Task: estimate the MACE-MPA-0 (machine-learned potential) result for ilmenite-type LiNbO3 [R-3].
Answer: volume 11.7 Å³ per atom
Measurements on it find a volume of 11.26 Å³/atom (diffraction).